Computed values

PET-MAD-S 1.6+D3(BJ) (machine-learned potential) run on In2Te3 (I41md, No. 109) finished: volume = 40 Å³/atom; vs experiment: In2Te3 (F-43m): volume = 35.18 Å³/atom (diffraction)